DFT results

CoPd2Se2 (Ibam, No. 72) | PBEsol | formation energy: -0.33 eV/atom
GaSbO4 (P-421m, No. 113) | r2SCAN | formation energy: -1.78 eV/atom
Sr3Y2Si3 (Cmce, No. 64) | r2SCAN | formation energy: -0.56 eV/atom
Ti6Ge5 (Ibam, No. 72) | r2SCAN | formation energy: -0.71 eV/atom [experiment: formation enthalpy -771.1 kJ/mol (powder, 298 K, Knudsen effusion mass spectrometry)]